formula  space group  system  method  remark  ΔHf [eV per atom]  measured
intermetallic SrCo2Ga  Pmmn  -  MACE-MPA-0 (machine-learned potential)  -  -0.13  -
intermetallic Ti3V3MoFe  R3  superlattice period 1 + 1  MACE-MPA-0 (machine-learned potential)  -  0.00  -
CaMgLa2Ga8  P-4m2  2 + 2 superlattice  DFT-PBEsol  -  -0.43  -
Pt4Ag2InGa  P4/mmm  2 + 2 superlattice  MACE-MPA-0 (machine-learned potential)  -  -0.31  -
platinum boride (Pt2B)  Pnnm  -  mBEEF  -  -0.24  -
LaCaTeSe  P4mm  superlattice period 4 + 4  DFT-PBEsol  -  -1.77  -
triiron aluminide  Pm-3n  -  optPBE-vdW  -  -0.15  Fe3Al (Fm-3m): formation enthalpy -78 kJ/mol (assessed experimental data)
VTaTiZrN2  Pmm2  superlattice period 1 + 1  DFT (LDA)  doubtful: it includes the strain energy of another functional's geometry  -1.38  -